Simulation summary

formula  space group  case  functional  remark  result  measured
WMoSe4  P-6m2  +3.6% biaxial strain in the (0001) plane  SevenNet-0+D3(BJ) (machine-learned potential)  -  energy relative to the unstrained cell 33.49 meV/atom; mean in-plane stress, positive in tension 7.167 GPa  -
trigonal ordered Ga$_{0.75}$Al$_{0.25}$N  P3m1  +1% equibiaxial strain in (10$\bar{1}$0)  BLYP+D3  -  mean electron mass 0.21 electron masses  -
tetragonal Fe$_2$Pt$_2$Ni$_3$  I4/mmm  -  DFT (PBEsol)  -  density of states within about 0.2 eV of the Fermi level 1.266 states/eV per atom; spin polarisation near the Fermi level -68.52 %; largest spin moment on one atom 2.808 μB  -
orthorhombic GaAlNSb  Pmm2  -  DFT (PBE)  -  density of states within about 0.2 eV of the Fermi level 0.317 states/eV per atom; mean Fermi velocity 7.434 10⁵ m/s  -
ordered HfSe$_{1.5}$S$_{0.5}$  -  freestanding sheet, uniaxial strain of -1.6% parallel to the shortest primitive vector  PBE0@PBE  -  electron affinity 4.42 eV  -
antiperovskite La$_3$AlC  -  -  DFT (PBEsol)  -  volume 27.0 Å³ per atom  -
hexagonal BaAlBO$_3$F$_2$  P$\bar{6}$2c  -  r2SCAN+D4  doubtful: the differences between the cells may be largely numerical noise or rounding  hole mass (harmonic mean over directions) 4.463 m_e  -
orthorhombic SnGeSi$_2$O$_8$  Immm  uniaxially strained by +2% along [100]  DFT (PBEsol)  -  hole mass (harmonic mean over directions) 1.302 m_e; energy relative to the unstrained cell 4.639 meV/atom; uniaxial stress, positive in tension 8.100 GPa  -
MgO  -  -  GW (G0W0 from PBEsol)  -  theoretical band gap 6.92 eV  band gap = 7.7 eV (direct, optical)
orthorhombic ErTiFe$_{11}$  Imm2  -  DFT (PBE)  -  energy of formation -0.09 eV per atom  -
monoclinic InGa$_2$P$_3$  Cm  -  GW (G0W0 from PBE)  -  theoretical band gap 1.82 eV  -
orthorhombic WS$_3$  Cmce  -  DFT (PBE)  -  energy of formation -0.35 eV per atom  -
monoclinic ordered In$_{0.75}$Ga$_{0.25}$N  Pm  -  HSE03  -  theoretical smallest direct gap 0.868 eV  -
B20 MnSi  -  uniaxially strained by +1.6% along [111]  DFT (PBEsol)  -  net moment 0.47 μB per atom  unstrained MnSi (B20, P213): saturation moment per atom = 0.2 μB (spontaneous moment per Mn; helimagnetic in zero field)
zinc-blende CdS  F-43m  +1.5% biaxial strain in the (111) plane  DFT (PBE)  doubtful  mean electronic relative permittivity 6.301; long-wavelength refractive index (mean over directions) 2.510  unstrained CdS (hawleyite, F-43m): refractive index = 2.5 (at 589 nm); unstrained CdS (zincblende, F-43m): electronic permittivity = 5.27
trigonal Mg$_2$Pb  P$\bar{3}$m1  -  PET-MAD-S 1.6 (machine-learned potential)  -  volume 25.0 Å³ per atom  Mg2Pb (Fm-3m): volume = 26.38 Å³/atom (293 K, diffraction)
tetragonal ordered Hf$_{0.5}$Ti$_{0.5}$O$_2$  P$\bar{4}$m2  -  DFT (PBEsol)  -  volume 10.3 Å³ per atom  -
monoclinic ordered W$_{0.5}$Mo$_{0.5}$N  Cm  -  DFT-LDA  -  lattice constant a 9.807 Å; lattice constant b 5.664 Å; lattice constant c 5.643 Å; density 13.04 g/cm³; mean distance to the nearest neighbour 2.136 Å; β of the conventional cell 90.09 °  -
cubic NiFe  Pm$\bar{3}$m  -  DFT-LDA  -  net moment 1.74 μB per atom  Fe0.5Ni0.5 (alloy, Fm-3m): saturation moment per atom = 1.65 μB (magnetisation)
W3VSe2Te6  Pm  -  rev-vdW-DF2  -  density of states within about 0.4 eV of the Fermi level 0.386 states/eV per atom  -
rhombohedral ordered Cd$_{0.5}$Zn$_{0.5}$O  R3m  +3% equibiaxial strain in (10$\bar{1}$0)  HSE03  doubtful: the step to a band edge, which was taken from another method's bands, may not hold here  theoretical smallest direct gap 0.995 eV  -
monoclinic YBr$_3$  C2/m  -  PBE+D3(BJ)  -  density 3.966 g/cm³; mean distance to the nearest neighbour 2.793 Å; lattice constant a 7.064 Å; lattice constant b 12.20 Å; lattice constant c 6.802 Å; β of the conventional cell 110.2 °  YBr3 (FeCl3 type, R-3): density = 3.95 g/cm³
trigonal Li$_2$Ba$_2$Mg$_2$O$_5$  P$\bar{3}$m1  -  MACE-MPA-0 (machine-learned potential)  -  bulk modulus 86 GPa  -
orthorhombic CdTiO$_3$  Imma  -  DFT (PBEsol)  -  volume 11.0 Å³ per atom  CdTiO3 (Pna21): volume = 11.03 Å³/atom (diffraction)
monoclinic Li$_2$NiAlO$_4$  C2/m  -  DFT (PBE)  doubtful: it includes the strain energy of another functional's geometry  energy of formation -2.05 eV per atom  -
orthorhombic In$_2$GaP$_3$  Imm2  -  DFT (PBEsol)  without LO-TO splitting  top optical phonon 360 cm⁻¹  -
trigonal Au$_3$Cu$_5$Sb$_8$  P$\bar{3}$m1  +1% equibiaxial strain in (0001)  DFT (PBEsol)  -  volume 20.6 Å³ per atom  -
PtTaVS$_6$  -  freestanding sheet  hybrid DFT (HSE06)  doubtful: this k-mesh is coarse for a metal  work function 5.73 eV  -
HfMoSe3Te  P3m1  -  PET-MAD-S 1.6 (machine-learned potential)  doubtful: it includes the strain energy of another functional's geometry  energy of formation -0.81 eV per atom  -
tetragonal TiNb$_2$N$_3$  I4/mmm  -  PET-OMat-S (machine-learned potential)  -  volume 10.6 Å³ per atom  -
trigonal Ge$_2$Ga$_2$Te$_5$  P$\bar{3}$m1  -  DFT (r2SCAN)  -  density of states within about 0.2 eV of the Fermi level 0.320 states/eV per atom  -
ZrNi3  Pm-3m  on the lattice of TiNi3  AM05  -  theoretical band gap 0.00 eV  -